{"formula": "InAlN2", "sg": "P3m1", "xc": "HSE06@PBE", "calculated smallest direct gap [eV]": 1.221, "experiment": "Al0.5In0.5N (alloy, wurtzite, P63mc): optical gap = 2.56 eV (film, sputtered on sapphire, degenerate n-type 10^20-10^21 cm-3, Burstein-Moss shifted)"}
{"formula": "AlInPSb", "sg": "R3m, #160", "case": "+2% biaxial strain in the (0001) plane", "xc": "DFT-LDA", "density of states within about 0.2 eV of the Fermi level [states/eV per atom]": 0.055, "energy relative to the unstrained cell [meV/atom]": 7.199, "mean in-plane stress, positive in tension [GPa]": 2.171}
{"formula": "CdSe", "sg": "P3221", "xc": "PET-OMAD-S+D3(BJ) (machine-learned potential)", "remark": "doubtful", "shear modulus (Hill average) [GPa]": 33.09, "Young's modulus (Hill average) [GPa]": 87.26, "elastic constant C11 [GPa]": 121.6, "elastic constant C12 [GPa]": 54.53, "elastic constant C13 [GPa]": 64.31, "elastic constant C33 [GPa]": 112.5, "experiment": "CdSe (P63mc): shear modulus = 15.3 GPa, Young's modulus = 42 GPa"}
{"formula": "lead tin bromide PbSnBr4", "sg": "R-3m, #166", "xc": "HSE06 hybrid DFT", "calculated smallest direct gap [eV]": 3.019}
{"formula": "BrMoTe4", "case": "two-dimensional structure, +1% uniaxial strain in its plane, at right angles to a shortest lattice vector", "xc": "DFT (PBEsol)", "transverse strain in the plane [%]": -0.005}
{"formula": "HfTaAlC", "sg": "P-3m1", "case": "P-3m1 order with 17% unlike pairs", "xc": "r2SCAN meta-GGA", "formation energy [eV/atom]": -0.72}
{"formula": "rocksalt barium sulfide", "sg": "Fm-3m, #225", "xc": "DFT-LDA", "mean electronic relative permittivity": 5.139, "long-wavelength refractive index (mean over directions)": 2.267, "birefringence (extraordinary less ordinary index)": 0.000, "experiment": "electronic permittivity = 4.64 (rock-salt), refractive index = 2.155 (at 589 nm)"}
{"formula": "intermetallic Ag2NiSn", "sg": "F-43m, #216", "case": "on the lattice of Cu2NiSn", "xc": "DFT (PBEsol)", "mean distance to the nearest neighbour [Å]": 2.584, "mean distance from the Ag site to its 8 nearest neighbours [Å]": 2.584}
{"formula": "gallium aluminum arsenide Ga2AlAs3", "sg": "I-4m2, #119", "xc": "DFT (PBEsol)", "volume [Å³/atom]": 22.8}
{"formula": "lithium titanium tungsten oxide Li2TiWO6", "sg": "R3, #146", "xc": "PET-OMat-S+D3(BJ) (machine-learned potential)", "bulk modulus [GPa]": 128}
{"formula": "Ti2SiGe", "sg": "Pmma", "case": "+3% biaxial strain in the (100) plane", "xc": "DFT (PBEsol)", "volume [Å³/atom]": 17.5}
{"formula": "L21 AlCo2Fe", "case": "+1.5% uniaxial strain along [001]", "xc": "vdW-DF-cx", "calculated band gap [eV]": 0.00}
{"formula": "lanthanum lutetium indium oxide LaLuIn2O6", "sg": "R32, #155", "xc": "HSE03", "calculated band gap [eV]": 3.98}
{"formula": "L12 Ni3Pt", "case": "at 8 GPa", "xc": "r2SCAN meta-GGA", "volume [Å³/atom]": 11.5}
{"formula": "scandium gallium aluminum oxide ScGa2AlO6", "sg": "R3, #146", "xc": "DFT (PBEsol)", "volume [Å³/atom]": 9.8}
{"formula": "BC2V", "sg": "P63mc, #186", "xc": "DFT (PBE)", "formation energy [eV/atom]": 0.38}
{"formula": "intermetallic Mn2FePtNi4", "sg": "Pmm2, #25", "case": "+1.5% biaxial strain in the (010) plane", "xc": "DFT (PBEsol)", "density of states within about 0.2 eV of the Fermi level [states/eV per atom]": 1.199, "spin polarisation near the Fermi level [%]": 21.56, "largest spin moment on one atom [μB]": 3.157, "energy relative to the unstrained cell [meV/atom]": 3.833, "mean in-plane stress, positive in tension [GPa]": 3.411}
{"formula": "silver neodymium oxide AgNdO2", "sg": "I41/amd, #141", "xc": "PBE+D3(BJ)+U", "calculated band gap [eV]": 0.00}
{"formula": "TaNbB2", "sg": "Cc", "xc": "PW91", "density of states within about 0.4 eV of the Fermi level [states/eV per atom]": 0.220}
{"formula": "scandium tantalum niobium oxide Sc2TaNbO8", "sg": "I-4, #82", "case": "-3% biaxial strain in the (001) plane", "xc": "r2SCAN+D3(BJ)-ATM", "calculated smallest direct gap [eV]": 4.394}
{"formula": "ZrS2 (zirconium disulfide)", "case": "two-dimensional structure, -1% biaxial strain in its plane", "xc": "GFN1-xTB (tight binding)", "lowest optical phonon at the zone centre (negative if imaginary) [cm⁻¹]": 172.0}
{"formula": "titanium niobium germanide TiNbGe2", "sg": "Pmm2, #25", "case": "on the lattice of TiVGe2", "xc": "RPBE", "density of states within about 0.2 eV of the Fermi level [states/eV per atom]": 0.487, "mean Fermi velocity [10⁵ m/s]": 5.380}
{"formula": "mercury zinc selenide HgZnSe2", "sg": "P63mc, #186", "xc": "PET-OMat-S (machine-learned potential)", "shear modulus (Hill average) [GPa]": 19.00, "Young's modulus (Hill average) [GPa]": 50.24, "elastic constant C11 [GPa]": 70.70, "elastic constant C12 [GPa]": 36.02, "elastic constant C13 [GPa]": 30.68, "elastic constant C33 [GPa]": 88.45}
{"formula": "SiSn", "sg": "Cm, #8", "case": "-2% biaxial strain in the (010) plane", "xc": "PET-OMAD-S (machine-learned potential)", "energy relative to the unstrained cell [meV/atom]": 7.131, "mean in-plane stress, positive in tension [GPa]": -2.114}
{"formula": "MgTe (magnesium telluride)", "sg": "Fm-3m, #225", "xc": "DFT (PBEsol)", "static dielectric constant": 22.4, "experiment": "MgTe (β, wurtzite, P63mc): static permittivity = 6.1"}
{"formula": "O6Si2Ti", "sg": "C2, #5", "case": "-0.8% biaxial strain in the (001) plane", "xc": "DFT (PBEsol)", "lattice constant a [Å]": 9.328, "lattice constant b [Å]": 4.926, "lattice constant c [Å]": 5.690, "density [g/cm³]": 2.542, "mean distance to the nearest neighbour [Å]": 1.646, "shortest distance from Si to its first shell of neighbours [Å]": 1.625}
{"formula": "HfMg2O6Si", "sg": "R3, #146", "xc": "DFT-LDA", "remark": "doubtful: it includes the strain energy of another functional's geometry", "formation energy [eV/atom]": -3.25}
{"formula": "delta-titanium nitride", "xc": "DFT (PBEsol)", "remark": "without LO-TO splitting", "highest zone-center phonon [cm-1]": 536}
{"formula": "barium strontium titanium oxide Ba2SrTi3O9", "sg": "P-3m1, #164", "xc": "r2SCAN meta-GGA", "calculated smallest direct gap [eV]": 2.371}
{"formula": "KLuS2 (potassium lutetium sulfide)", "sg": "R-3m, #166", "case": "+3% biaxial strain in the (10-10) plane", "xc": "r2SCAN meta-GGA", "lattice constant a [Å]": 3.936, "lattice constant c [Å]": 22.57, "density [g/cm³]": 4.479, "mean distance to the nearest neighbour [Å]": 2.832, "shortest distance from K to its first shell of neighbours [Å]": 3.234, "longest distance from K to its first shell of neighbours [Å]": 3.253, "experiment": "unstrained KLuS2 (R-3m): a = 3.947 Å"}
{"formula": "intermetallic Pt2CdZn", "sg": "P4/mmm, #123", "xc": "PW91", "remark": "without LO-TO splitting", "highest zone-center phonon [cm-1]": 196}
{"formula": "lithium beryllium arsenide LiBeAs", "sg": "P4/nmm, #129", "case": "+2% uniaxial strain along [100]", "xc": "DFT (PBE)", "hole mass (harmonic mean over directions) [m_e]": 0.289}